Simulation summary

We ran r2SCAN meta-GGA on Au2MnAl in Fm-3m and found that its net magnetic moment is 1.0 μB per atom. In the lab, it shows a saturation moment per atom of 1.05 μB (L21, spontaneous magnetisation at 4.2 or 5 K). When AgBa2InTe3 in #64 is calculated with r²SCAN+rVV10, the net magnetic moment is 0.0 μB per atom. When MgNaSb in #216 is calculated with r²SCAN+rVV10, the net magnetic moment is 0.0 μB per atom. We ran r2SCAN meta-GGA on Bi2CsK2O12Ta3 in #12 and found that its net magnetic moment is 0.0 μB per atom. We ran r²SCAN+rVV10 on HgNbS2 in #194 and found that its net magnetic moment is 0.0 μB per atom. When AsLaO11Sr3Zr4 in #4 is calculated with r2SCAN meta-GGA, the net magnetic moment is 0.0 μB per atom. We ran r2SCAN meta-GGA on 9M-barium iridate (remark: the magnetic order is undecided) and found that its net magnetic moment is 0.0 μB per atom. When it is measured, the net moment is 0.006 μB/atom (a weak ferromagnet's, saturated only at 20 T, at 5 K). We ran r2SCAN meta-GGA on Ga15N15ORh in #8 and found that its net magnetic moment is 0.0 μB per atom. We ran r2SCAN meta-GGA on Au4C4Ti5 in #166 and found that its net magnetic moment is 0.0 μB per atom. When Hf2InN in #194 is calculated with r2SCAN meta-GGA, the net magnetic moment is 0.0 μB per atom. When Lu7N16Zr8 in #63 is calculated with r2SCAN meta-GGA, the net magnetic moment is 0.0 μB per atom. We ran DFT (PBEsol) on CaCu4P2 in #136 and found that its net magnetic moment is 0.0 μB per atom. When B6Mn6Zn in #65 is calculated with DFT (PBEsol) (remark: the magnetic order is undecided), the net magnetic moment is 0.0 μB per atom. We ran r²SCAN+rVV10 on C2LaTa in #166 and found that its net magnetic moment is 0.0 μB per atom. We ran r2SCAN meta-GGA on Al2In6N10SnZn in #4 and found that its net magnetic moment is 0.0 μB per atom. We ran r2SCAN meta-GGA on BaSbSc4SnTe4 in #10 and found that its net magnetic moment is 0.0 μB per atom.